Computed values

With r²SCAN, we obtain for K2O6BrCl (space group R3m) a calculated band gap of 4.80 eV.
With LDA (VWN), we obtain for NbTaLi2O6 (space group R3) a calculated smallest direct gap of 3.487 eV.
Calculations on NbTi4N5 (space group R-3m) with PBEsol yield a volume of 9.5 Å³/atom.
With TPSS, we obtain for Ti2TaWRu4 (space group P4/mmm) a density of states within about 0.2 eV of the Fermi level of 1.197 states/eV per atom.
With PBE+D3(BJ), we obtain for a sheet of Ge2CO2 (-1.5% biaxial strain in its plane) a calculated smallest direct gap of 1.819 eV.
Calculations on LaFeNi4 (space group P-6m2) with PBEsol yield a density of states within about 0.2 eV of the Fermi level of 1.020 states/eV per atom, a spin polarisation near the Fermi level of -56.97 % and a largest spin moment on one atom of 2.529 μB. When LaFeNi4 (alloy, P6/mmm) is measured, the ordered moment is 2.11 μB (for Fe, 20 K, neutron powder diffraction).
Calculations on YLa3O6 (space group Cm) with LDA yield a mean electron effective mass of 1.17 m_e.
With MACE-MPA-0 (machine-learned potential), we obtain for NbHfSrPbO6 (space group F-43m) a volume of 14.1 Å³/atom.
Calculations on 3R graphite (carbon) with GFN1-xTB (tight binding) yield a shear modulus (Hill average) of 110.5 GPa, a Young's modulus (Hill average) of 275.4 GPa, an elastic constant C11 of 1169 GPa, an elastic constant C12 of 336.6 GPa, an elastic constant C13 of 2.08 GPa and an elastic constant C33 of 23.83 GPa. Experimentally, C (diamond, Fd-3m) has a shear modulus of 536 GPa (treated as isotropic solid) and a Young's modulus of 1141 GPa.
Calculations on MoWSe3Te (space group P3m1) with r²SCAN yield a calculated band gap of 0.78 eV.
Calculations on Cd2Ba3As4 (space group C2/m) (biaxially strained by +0.5% in the (100) plane) with PBE yield a longest distance from Ba to its first shell of neighbours of 4.075 Å and a strain normal to the (100) plane of -0.272 %.
With LDA, we obtain for Nb4C2PS (space group P-6m2) (+2.4% biaxial strain in the (0001) plane, other dimensions held) a calculated band gap of 0.00 eV.